With DFT (r2SCAN), we obtain for Ba₂Fe₂O₅ (dibarium ferrite) [Cm, no. 8] a largest local moment of 3.43 μB, a μ_0M_s of 0.00 T and an energy change from FM to the most stable non-FM ordering of -332 meV per magnetic atom. When BaFeO2.5 (monoclinic vacancy-ordered perovskite, P21/c) is measured, the ordered moment is 3.8 μB (for Fe, 300 K, neutron powder diffraction).

With r2SCAN+U+rVV10, we obtain for Fe(OH)₃·H₂O [Pc, no. 7] a theoretical bandgap energy of 3.22 eV.

With DFT (r2SCAN), we obtain for Ga3Al3O6N2 [R-3m] a net magnetic moment μ of 0.00 μB per atom.

Calculations on TlSiTe₂ [P2₁/c, no. 14] with DFT (r2SCAN) yield a net magnetic moment μ of 0.00 μB per atom.

With DFT (r2SCAN), we obtain for NaBaFe2O6 [P4/mmm] a V/N of 11.2 Å^3/atom.

With hybrid DFT (HSE06), we obtain for ordered Cs₁.₅Rb₀.₅Se [Pmc2₁, no. 26] a theoretical direct band gap of 2.91 eV.

Calculations on trirutile V₂LiF₆ with a test of r2SCAN+U+rVV10's magnetic order (no splitting calculated) yield an average altermagnetic splitting ⟨ΔE⟩ from HSE06 of 0.000 eV.

Calculations on Sr3SnRuO7 [I4mm] (double counting: following, kelvin: 600) with PBEsol+DMFT at 600 K yield a DMFT magnetic-ion character of the band-edge states (lesser of the two edge values, 0 if there is no gap or a broad band defines it) of 0.0 %.

Calculations on Al₄Os₃Ru₂Ti [R-3m, no. 166] with DFT (r2SCAN) yield a theoretical bandgap energy of 0.00 eV.

Calculations on Al₂S₃ (aluminum sulfide) [I4₁/amd, no. 141] (spin-restricted) with DFT (r2SCAN) yield an E_form of -1.25 eV/atom. In the lab, Al2S3 (P61) shows a formation enthalpy of -172.9 kcal/mol (298 K, combustion microbomb calorimetry).

With DFT (r2SCAN), we obtain for LuCa₃Si₆ [Amm2, no. 38] a density of 3.70 g cm⁻³, a cohesive energy of the solid of 4.36 eV/atom and a N(E_F) of 0.34 per eV per atom.

With hybrid DFT (HSE06), we obtain for LaNa₃Br₆ [P2₁/c, no. 14] a theoretical bandgap energy of 3.99 eV.